Within HSE06 hybrid DFT, Al4PAs2Sb [R3m] is found to have a calculated Eg (direct) of 1.380 eV.

KAuSe2 [#127] was studied in PET-OMat-S (machine-learned potential), where its enthalpy of formation equals -0.61 eV/atom.

Within HSE06 hybrid DFT, Y3NiAg2 [P4/mmm] is found to have an atomic volume of 22.6 A^3/atom.

Cu2SiCl6 [#146] was studied in rVV10, where its elastic stiffness coefficient c33 equals 36.85 GPa, its elastic stiffness coefficient c44 equals 4.10 GPa and its Poisson's ratio from the Hill-averaged bulk and shear moduli equals 0.342.

In6PAs4Sb [#156] was studied in LAK, where its atomic volume equals 30.7 A^3/atom.

CoAuBi3 [#11] ((001) biaxial strain, ε = -1%) was studied in DFT (PBEsol), where its average DOS within approximately ±0.2 eV of the Fermi level equals 0.570 states/eV per atom, its strain energy Es equals 1.628 meV atom⁻¹ and its average in-plane normal stress (+ tensile, − compressive) equals -1.040 GPa.

hexagonal Fe3Sn (under uniaxial strain of -1% in the [1-100] direction) was studied in PET-OMat-S (machine-learned potential), where its strain energy Es equals 0.650 meV atom⁻¹ and its stress along the uniaxial loading direction (positive for tension) equals -1.486 GPa.

Within r2SCAN meta-GGA, Ta3NbHf2C6 [#156] (using the Ta3NbTi2C6 cell parameters) is found to have a phonon-limited basal-plane resistivity at 300 K of 19.07 μΩ-cm, a c-axis resistivity due to electron-phonon scattering at 300 K of 18.66 μΩ-cm, an electron-phonon coupling strength λ of 0.597 and a 300 K electron mean free path of 6.148 nm.

Within DFT (PBEsol), ordered Cd0.2Zn0.8O [#160] is found to have an enthalpy of formation of -1.35 eV/atom.

Within r2SCAN meta-GGA, wurtzite ZnS ([0001]–[1-100] shear strain: +0.75%) (remark: without LO-TO splitting) is found to have a highest Γ-point phonon frequency of 339 cm⁻¹. In experiments on unstrained ZnS (F-43m), the highest zone-centre phonon is 277 cm⁻¹ (Raman scattering at room temperature).

Within WC, LiGeP2 [#122] is found to have an atomic volume of 20.5 A^3/atom.

Within HSE06 hybrid DFT, RbKCa2P2 [#99] is found to have an atomic volume of 32.3 A^3/atom.